DFT results

Within DFT-PBE, hexagonal Mn5Si3 (space group P63/mcm) is found to have a mean density of states in a window of roughly ±0.4 eV centred on E_F of 0.933 states/eV per atom, a spin polarization near E_F of 1.03 % and a maximum atom-resolved spin moment of 2.678 μB. When it is measured, the ordered moment is 2.3 μB (for Mn, the largest of the sites' moments).